BOS (P1); r²SCAN+rVV10; band-gap shift per unit pressure -329 meV/GPa; theoretical band-gap deformation potential dE_g/d ln V 5.02 eV; theoretical aV (lowest direct gap) -0.37 eV; bulk modulus of elasticity 15.3 GPa
K3InF6 (Pn-3); r²SCAN; band-gap shift per unit pressure 71.8 meV/GPa; theoretical band-gap deformation potential dE_g/d ln V -2.81 eV; theoretical aV (lowest direct gap) -3.73 eV; bulk modulus of elasticity 39.2 GPa
SrCu2(SeO3)2Cl2 (P2_1); r²SCAN; band-gap shift per unit pressure -4.9 meV/GPa; theoretical band-gap deformation potential dE_g/d ln V 0.23 eV; theoretical aV (lowest direct gap) -1.34 eV; relative change in magnetic moment per unit volumetric strain, (dM/M)/(dV/V) 0.07; bulk modulus of elasticity 45.8 GPa
Zr2Pd2InBi (I-42d); r²SCAN; band-gap shift per unit pressure 5.4 meV/GPa; theoretical band-gap deformation potential dE_g/d ln V -0.64 eV; theoretical aV (lowest direct gap) -0.64 eV; bulk modulus of elasticity 118 GPa
LaCuTeS (P2_1/c); r²SCAN; band-gap shift per unit pressure -10.1 meV/GPa; theoretical band-gap deformation potential dE_g/d ln V 0.64 eV; theoretical aV (lowest direct gap) 0.64 eV; bulk modulus of elasticity 64.1 GPa
MnCuAs (Pnma); r²SCAN; band-gap shift per unit pressure -17.0 meV/GPa; theoretical band-gap deformation potential dE_g/d ln V 1.59 eV; theoretical aV (lowest direct gap) 1.91 eV; relative change in magnetic moment per unit volumetric strain, (dM/M)/(dV/V) 0.40; bulk modulus of elasticity 93.3 GPa
NaMg4V3O12 (I-42d); r²SCAN; band-gap shift per unit pressure 2.0 meV/GPa; theoretical band-gap deformation potential dE_g/d ln V -0.23 eV; theoretical aV (lowest direct gap) -0.48 eV; bulk modulus of elasticity 116 GPa
Rb2AgBr3 (Pnma); r²SCAN+rVV10; band-gap shift per unit pressure 59.7 meV/GPa; theoretical band-gap deformation potential dE_g/d ln V -1.08 eV; theoretical aV (lowest direct gap) -1.27 eV; bulk modulus of elasticity 18.0 GPa; vs experimental value: bulk modulus 17.5 GPa (single crystal, 293 K, single-crystal X-ray diffraction in a diamond anvil cell)